First-principles data

## AuZn in P63/mmc
PET-OMat-S (machine-learned potential) results
volume: 19.2 Å³ per atom
expt.: AuZn (Pm-3m): volume = 15.48 Å³/atom (diffraction)

## ZrHfO4 in P21/m, 6 GPa
DFT-PBEsol results
volume: 10.7 Å³ per atom